PBEsol gives Ru at the In position (Ru(In)) in InGaO₃ II (1 out of 6) a lattice constant a of 3.312 Å, a lattice constant c of 11.98 Å, a mean distance from the doped site to its 6 nearest neighbours of 2.039 Å and a change in volume per atom of -1.403 %. HSE06 predicts that C at the N position (C(N)) (site 1 of 4) in monoclinic ordered In₀.₂₅Al₀.₇₅N (P2₁) (1 out of 16) has a lattice constant a of 5.600 Å, a lattice constant b of 5.134 Å, a lattice constant c of 6.453 Å, a mean distance from the doped site to its 4 nearest neighbours of 2.015 Å and a change in volume per atom of 1.183 %. r2SCAN predicts that orthorhombic barium vanadium sulfide (BaVS₃) (C222₁) has a lattice constant a of 6.691 Å, a lattice constant b of 11.78 Å, a lattice constant c of 5.675 Å, a density of 4.226 g/cm³, a mean distance to the nearest neighbour of 2.493 Å and a shortest distance between two atoms of 2.242 Å. When BaVS3 (C2221) is measured, a = 6.757, b = 11.487, c = 5.599 Å (diffraction, on the paper's own axes). When BaVS3 (hexagonal, P63/mmc) is measured, the density is 4.28 g/cm³ (X-ray diffraction). r2SCAN predicts that AuInSb (P3m1) has a lattice constant a of 4.097 Å, a lattice constant c of 5.098 Å, a density of 9.716 g/cm³, a mean distance to the nearest neighbour of 2.796 Å and a shortest distance between two atoms of 2.785 Å. r2SCAN predicts that Cs at the K position (Cs(K)) in cubic intermetallic K₂Pt (Fm-3m) (1 out of 16) has a lattice constant a of 7.585 Å, a mean distance from the doped site to its 4 nearest neighbours of 3.317 Å and a change in volume per atom of 1.529 %. r2SCAN gives rhombohedral CsBrF₆ (R-3m) a lattice constant a of 5.736 Å, a lattice constant c of 15.52 Å, a density of 3.682 g/cm³, a mean distance to the nearest neighbour of 2.052 Å and a shortest distance between two atoms of 1.883 Å. r2SCAN predicts that Bi at the W position (Bi(W)) (site 2 of 2) in hexagonal tungsten nitride (WN) (P6₃mc) (1 out of 16) has a lattice constant a of 5.798 Å, a lattice constant c of 5.825 Å, a mean distance from the doped site to its 6 nearest neighbours of 2.432 Å and a change in volume per atom of 3.867 %. r2SCAN gives Sc2MoSi2 (P4/mbm) a lattice constant a of 6.684 Å and a lattice constant c of 3.841 Å. HSE06 gives P substituting for N in BaLaNO (Pmc21) (25% P) a lattice constant a of 4.317 Å, a lattice constant b of 7.412 Å, a lattice constant c of 6.257 Å, a mean distance from the doped site to its 4 nearest neighbours of 2.853 Å and a change in volume per atom of 5.467 %. r2SCAN gives tetragonal intermetallic WMo₈ (I4/mmm) a lattice constant a of 9.459 Å and a lattice constant c of 3.153 Å. HSE06 predicts that monoclinic Sr₄N₂FBr (C2/m) has a lattice constant a of 3.853 Å, a lattice constant c of 40.58 Å, a density of 4.560 g/cm³, a mean distance to the nearest neighbour of 2.705 Å and a mean distance from Sr to its 3 nearest neighbours of 2.599 Å. PBEsol gives Er at the Sc position (Er(Sc)) in tetragonal scandium silver silicide (Sc₂AgSi₂) (P4/mbm) (1 out of 12) a lattice constant a of 6.606 Å, a lattice constant c of 4.010 Å, a mean distance from the doped site to its 15 nearest neighbours of 3.131 Å and a change in volume per atom of 1.169 %.